Simulation summary

Task: estimate the GGA-PBEsol result for ordered In0.5Sc0.5N (Pna2_1, No. 33) (ε_[100] = +2.4%, uniaxial).
Answer: unit-cell edge length a 6.261 Å, b lattice parameter 6.996 Å, unit-cell edge length c 5.412 Å, ρ 5.262 g/cm^3, average nearest-neighbor distance ⟨d_NN⟩ 2.108 Å and d_min(In–first shell) 2.161 Å

In the lab, unstrained BaTiO3 (perovskite, P4mm) shows a band gap of 3.3 eV (approximate).
Q: What does GW (G0W0 from PBEsol) give for tetragonal barium titanium oxide (P4mm, No. 99) (-0.75% (001) biaxial strain)?
A: The theoretical electronic band gap is 3.5 eV.

Q: What does PBE+D3(BJ) give for Cs2TlBiBr6 (P4/mmm, No. 123) (ordered, space group P4/mmm, 67% unlike pairs)?
A: The cell volume per atom is 43 Å³/atom.

Task: estimate the SevenNet-l3i5 (machine-learned potential) result for In3AlP2Bi2 (R3m, No. 160).
Answer: second-order elastic constant C44 11.69 GPa, Poisson's ratio (Hill) 0.367, longitudinal sound velocity v_l (polycrystalline) 3.147 km s⁻¹, v_t (polycrystal) 1.442 km s⁻¹ and Debye temperature derived from elastic moduli 153.7 K

Q: What does r²SCAN give for MoNbS4 (Cmmm, No. 65)?
A: The density of electronic states g(E) within roughly 0.2 eV on either side of the Fermi level is 0.642 states/eV per atom.

When ThO2 (Fm-3m) is measured, the volume is 14.63 Å³/atom (diffraction).
Q: What does GGA-PBEsol give for cubic thorium oxide?
A: The cell volume per atom is 14 Å³/atom.

Q: What does MACE-MPA-0 (machine-learned potential) give for ZrVSi2 (Pmc2_1, No. 26)?
A: The cell volume per atom is 16 Å³/atom.

Task: estimate the rSCAN result for Ni6InAs (P4/mmm, No. 123) (remark: doubtful).
Answer: density of electronic states g(E) within roughly 0.2 eV on either side of the Fermi level 0.590 states/eV per atom

Task: estimate the GGA-PBE result for LaRe3Si2 (P6/mmm) (+3% biaxial strain in the (0001) plane) (remark: doubtful: the k-mesh, or the interpolation on it, may be too coarse).
Answer: density of electronic states g(E) within roughly 0.2 eV on either side of the Fermi level 0.900 states/eV per atom

As measured, HfO2 (phase not stated) has a density of 10.2 g/cm³.
Q: What does GGA-PBEsol give for rutile hafnium dioxide (P4_2/mnm, No. 136)?
A: The ρ is 9.446 g/cm^3, the average nearest-neighbor distance ⟨d_NN⟩ is 2.076 Å, the unit-cell edge length a is 4.809 Å, the unit-cell edge length c is 3.200 Å and the ⟨d_NN⟩ (Hf site, 6-fold coordination) is 2.077 Å.

Task: estimate the GGA-PBEsol result for TaNbCo6 (P4/mmm).
Answer: formation enthalpy -0.2 eV atom⁻¹

Q: What does BLYP give for InGaScAlO6 (Cm, No. 8) (-1.2% (001) biaxial strain)?
A: The electron band mass is 0.35 m_e.

Task: estimate the PET-OMat-S+D3(BJ) (machine-learned potential) result for 2H-stannic sulfide (P-3m1, No. 164) (-1.6% (0001) biaxial strain).
Answer: strain energy per atom 6.190 meV atom⁻¹ and avg. in-plane stress (+ = tension) -2.765 GPa

Task: estimate the GGA-PBE result for Sn3Ge2Si9 (R3m, No. 160).
Answer: density of electronic states g(E) within roughly 0.4 eV on either side of the Fermi level 0.142 states/eV per atom

Q: What does HSE06@PBE give for InGa5N6 (R3, No. 146) ((11-20)-plane biaxial strain: +1.6%, cell clamped out of plane)?
A: The theoretical minimum vertical band gap is 2.049 eV.

Task: estimate the GGA-PBE result for CrCoO3 (R3c, No. 161) (remark: not the ground state).
Answer: formation enthalpy -1.5 eV atom⁻¹

Q: What does PET-OMat-S (machine-learned potential) give for a two-dimensional crystal of ordered InTe0.5Se0.5 (remark: without LO-TO splitting)?
A: The highest-frequency Γ mode without LO–TO splitting is 202 cm⁻¹.

Q: What does GGA-PBE give for Pd3HgCd3Sn (Pm, No. 6) (+2% (100) biaxial strain)?
A: The unit-cell edge length a is 5.704 Å, the b lattice parameter is 4.584 Å, the unit-cell edge length c is 6.193 Å, the ρ is 10.33 g/cm^3, the average nearest-neighbor distance ⟨d_NN⟩ is 2.810 Å and the d_min(Pd–first shell) is 2.810 Å.

Task: estimate the revPBE result for Li4AsH (I41/a) (-2.25% uniaxial strain along [001]).
Answer: electron band mass 0.33 m_e

Q: What does PET-OMat-S (machine-learned potential) give for ZrCrN2 (P-3m1, No. 164) (remark: not the ground state)?
A: The formation enthalpy is -0.9 eV atom⁻¹.

As measured, Ni (Fm-3m) has a density of 8.91 g/cm³ (fcc, 298 K) and a = 3.52 Å (cubic, 300 K).
Task: estimate the GGA-PBEsol result for nickel.
Answer: ρ 9.382 g/cm^3, average nearest-neighbor distance ⟨d_NN⟩ 2.449 Å, unit-cell edge length a 3.464 Å and ⟨d_NN⟩ (Ni site, 12-fold coordination) 2.449 Å

Q: What does GGA-PBEsol give for SnGe2Si3N8 (C2/m, No. 12) (remark: without LO-TO splitting)?
A: The highest-frequency Γ mode without LO–TO splitting is 860 cm⁻¹.

Q: What does GGA-PBEsol give for Hg5S4Se (I-4m2) (remark: without LO-TO splitting)?
A: The highest-frequency Γ mode without LO–TO splitting is 264 cm⁻¹.

Q: What does GFN1-xTB (tight binding) give for NbMo3S8 (Pmm2) (+3% uniaxial strain along [001]) (remark: doubtful: it relaxed to a cell whose proportions differ from the given one's by over 8%)?
A: The density of electronic states g(E) within roughly 0.4 eV on either side of the Fermi level is 0.317 states/eV per atom, the strain energy per atom is 6.085 meV atom⁻¹ and the uniaxial normal stress (compression negative) is 3.548 GPa.